Computed values

magnesium copper arsenide MgCuAs (P4/nmm), (001)-oriented surface, t_film = 6.2 Å | GGA-PBEsol (remark: doubtful) | D(E) averaged from about 0.2 eV below to about 0.2 eV above EF: 0.061 states/eV per atom
TaCo2Al (P4/mmm), (110) surface, 3.9 Å film | GGA-PBE | D(E) averaged from about 0.2 eV below to about 0.2 eV above EF: 0.997 states/eV per atom
Ni (Fm-3m) | DFT-LDA | D(E) averaged from about 0.2 eV below to about 0.2 eV above EF: 1.776 states/eV per atom | Fermi-surface average of vF: 2.721 10⁵ m/s | DOS spin polarization near EF: -79.71 % | highest spin moment of any atom: 0.643 Bohr magnetons [measured: ordered moment = 0.62 μB (for Ni, neutron scattering)]
ordered W0.5Mo0.5(001) surface (P2_1/m), t_film = 5.2 Å | GGA-PBE | D(E) averaged from about 0.2 eV below to about 0.2 eV above EF: 1.064 states/eV per atom
InCu3O2 (R-3m) | PBE+U | D(E) averaged from about 0.2 eV below to about 0.2 eV above EF: 0.070 states/eV per atom
CuSc2GeN4(11-20) surface (P-6m2), t_film = 5.1 Å | GGA-PBEsol | D(E) averaged from about 0.2 eV below to about 0.2 eV above EF: 0.310 states/eV per atom
titanium tin selenide TiSnSe4 (P2/m), two-dimensional crystal, 2-layer slab | r2SCAN meta-GGA | D(E) averaged from about 0.2 eV below to about 0.2 eV above EF: 0.192 states/eV per atom
K2RhF6 (potassium hexafluororhodate(IV)), slab model of the (10-10) surface, thickness: approx. 10 Å | AM05 | D(E) averaged from about 0.2 eV below to about 0.2 eV above EF: 0.820 states/eV per atom | DOS spin polarization near EF: -96.40 % | highest spin moment of any atom: 0.644 Bohr magnetons
rhodium silicide Rh3Si2, slab model of the (0001) surface, thickness: approx. 10 Å | rSCAN | D(E) averaged from about 0.2 eV below to about 0.2 eV above EF: 0.527 states/eV per atom
thorium bismuth selenide ThBiSe (P4/nmm), (001)-oriented surface, t_film = 8.7 Å | GGA-PBEsol | D(E) averaged from about 0.2 eV below to about 0.2 eV above EF: 0.536 states/eV per atom
intermetallic Mg3Au (P6_3/mmc) | PBE+D3(BJ) | D(E) averaged from about 0.2 eV below to about 0.2 eV above EF: 0.311 states/eV per atom
titanium palladium silicide TiPdSi2 (Pmn2_1), (100)-oriented surface, t_film = 7.8 Å | GGA-PBE | D(E) averaged from about 0.2 eV below to about 0.2 eV above EF: 0.565 states/eV per atom
intermetallic Ti2Mo3, slab model of the (100) surface, approximately 13 Å thick, {211} in cubic notation, with tantalum replacing the outermost titanium | GGA-PBE (remark: doubtful) | D(E) averaged from about 0.2 eV below to about 0.2 eV above EF: 0.850 states/eV per atom
intermetallic VW3(010) surface (Cmmm), t_film = 8.9 Å | DFT-LDA | D(E) averaged from about 0.2 eV below to about 0.2 eV above EF: 0.792 states/eV per atom
C11b NbSi2 (I4/mmm), (001) surface, 4.1 Å film | r2SCAN meta-GGA | D(E) averaged from about 0.2 eV below to about 0.2 eV above EF: 0.635 states/eV per atom
bcc elemental iron(110) surface (Im-3m), t_film = 16.0 Å | GGA-PBE | D(E) averaged from about 0.2 eV below to about 0.2 eV above EF: 1.051 states/eV per atom | DOS spin polarization near EF: 20.76 % | highest spin moment of any atom: 2.556 Bohr magnetons
NbSSe (R3m), two-dimensional crystal, 1-layer slab | PBE+D3(BJ) | D(E) averaged from about 0.2 eV below to about 0.2 eV above EF: 0.904 states/eV per atom
FeI2 (iron diiodide) (P-3m1) | DFT-LDA (remark: not the ground state) | D(E) averaged from about 0.2 eV below to about 0.2 eV above EF: 1.300 states/eV per atom | Fermi-surface average of vF: 0.819 10⁵ m/s | DOS spin polarization near EF: -99.29 % | highest spin moment of any atom: 3.449 Bohr magnetons [measured: ordered moment = 3.7 μB (CdI2 type, for Fe)]
intermetallic TiTaAl4(010) surface (Amm2), t_film = 5.8 Å | r2SCAN meta-GGA | D(E) averaged from about 0.2 eV below to about 0.2 eV above EF: 0.536 states/eV per atom
C40 tantalum disilicide(0001) surface, t_film = 11.0 Å | GGA-PBEsol | D(E) averaged from about 0.2 eV below to about 0.2 eV above EF: 0.725 states/eV per atom
NiAs-type PtSb(10-10) surface (P6_3/mmc), t_film = 11.0 Å | WC | D(E) averaged from about 0.2 eV below to about 0.2 eV above EF: 0.470 states/eV per atom
CoAg (R-3m), (11-20) surface, 5.4 Å film | WC | D(E) averaged from about 0.2 eV below to about 0.2 eV above EF: 1.251 states/eV per atom | DOS spin polarization near EF: -73.26 % | highest spin moment of any atom: 1.931 Bohr magnetons
intermetallic Sc2Ni2Sn (P4/mbm) | r2SCAN meta-GGA | D(E) averaged from about 0.2 eV below to about 0.2 eV above EF: 0.646 states/eV per atom
TiSi (titanium monosilicide) (Cmmm), (010)-oriented surface, t_film = 6.2 Å | r2SCAN+rVV10 | D(E) averaged from about 0.2 eV below to about 0.2 eV above EF: 0.669 states/eV per atom